Simulation summary

formula & space group & system & theory & remark & magnetic moment [μB per atom] & measured \\
\hline
TiMnPt2 & I4/mmm & - & HSE06 hybrid DFT & - & 1.16 & - \\
Co$_{10}$SiGe & Imm2, #44 & - & AM05 & - & 1.14 & - \\
Li2OsCl6 & R-3 & - & r2SCAN+D3(BJ)+SOC & - & 0.20 & - \\
Al-Co-Ni compound AlCo$_{2}$Ni & P4/mmm, #123 & - & DFT (PBEsol) & - & 0.70 & - \\
calcium manganese arsenide (CaMn$_{2}$As$_{2}$) & P$\bar{3}$m1, #164 & +1% biaxial strain in the (0001) plane & DFT-LDA & not the ground state & 1.68 & - \\
VFeF6 & R-3 & - & HSE12 & - & 0.38 & - \\
Ba₂LaO₆Ru & R3̄ & +2% uniaxial strain along [11-20] & PBEsol+SOC & not the ground state & 0.30 & - \\
manganese palladium platinum oxide (MnPdPt$_{2}$O$_{6}$) & Cmmm, #65 & - & r2SCAN+rVV10 & not the ground state & 0.50 & - \\
CaRhPtO6 & P312 & - & vdW-DF2 & - & 0.33 & - \\
L10 iron platinum & - & +3% uniaxial strain along [100] & HSE06 hybrid DFT & - & 1.90 & unstrained FePt (P4/mmm): net moment = 1.7 μB/atom \\
CaMnF6 & R-3 & -1.5% uniaxial strain along [0001] & optB86b-vdW+U & - & 0.38 & - \\
Heusler Co$_{2}$MnSn & - & - & WC & - & 1.26 & saturation moment per atom = 1.27 μB (saturation magnetisation) \\
Ir-Co compound IrCo & Fddd, #70 & - & HSE06 hybrid DFT & - & 1.04 & - \\
Mn-Ga-Sn compound MnGaSn & I4mm, #107 & +1.5% biaxial strain in the (001) plane & PBEsol+SOC & - & 0.00 & - \\
tantalum vanadium cobalt antimonide (TaVCo$_{2}$Sb$_{2}$) & P$\bar{4}$m2, #115 & - & TM & - & 0.33 & - \\
Li-Tb-Bi compound Li$_{3}$TbBi$_{2}$ & P$\bar{3}$m1, #164 & - & DFT (PBEsol) & - & 0.97 & - \\
Mn-Li compound MnLi$_{5}$ & Cmmm, #65 & - & DFT-LDA & not the ground state & 0.67 & - \\
ruthenium silicide (Ru$_{2}$Si) & P$\bar{6}$2m, #189 & on the lattice of Pd2Si & DFT (PBEsol) & - & 0.11 & - \\
molybdenum tin sulfide (Mo$_{2}$SnS$_{6}$) & P$\bar{3}$m1, #164 & on the lattice of Hf2SnS6 & PBEsol+SOC & - & 0.00 & - \\
Mn-Fe-In compound Mn$_{2}$FeIn & F$\bar{4}$3m, #216 & - & HSE12 & not the ground state & 2.94 & - \\
Hf-Co-Ag compound HfCo$_{2}$Ag & P4/mmm, #123 & on the lattice of HfCo2Cu & r2SCAN meta-GGA & - & 0.22 & - \\
Na-Rh compound Na$_{2}$Rh & Fm$\bar{3}$m, #225 & at 1 GPa & r2SCAN meta-GGA & - & 0.34 & - \\
Co-Pt compound CoPt$_{8}$ & I4/mmm, #139 & +1.5% biaxial strain in the (001) plane & WC & - & 0.44 & - \\
Eu-Ti-Ir compound EuTi$_{2}$Ir$_{2}$ & I4/mmm, #139 & on the lattice of CaTi2Ir2 & HSE06 hybrid DFT & - & 1.48 & - \\
Pt-Ni-Ga compound Pt$_{2}$NiGa & P4/mmm, #123 & +6.75% shear strain between [001] and [100] & DFT-LDA & - & 0.00 & - \\
CoV2S6 & C2/m & - & rVV10 & - & 0.11 & - \\
EuMnSbF & Pmmn & at 1.5 GPa & r2SCAN meta-GGA & - & 0.00 & - \\
Rb$_{2}$MoH$_{4}$Br$_{2}$ & I4/mmm, #139 & - & DFT-LDA & - & 0.22 & - \\
manganese zinc cobalt selenide (MnZn$_{2}$CoSe$_{4}$) & P$\bar{4}$2m, #111 & - & SCAN & - & 1.00 & - \\
zirconium tungsten cobalt silicide (ZrWCoSi$_{2}$) & I$\bar{4}$m2, #119 & -1.5% biaxial strain in the (110) plane & r2SCAN meta-GGA & - & 0.41 & - \\
Fe5Al4Si & P4/mmm & -3% biaxial strain in the (110) plane & DFT (PBEsol) & - & 0.22 & - \\
Mn3Si & Fm-3m & - & AM05+SOC & doubtful & 0.28 & - \\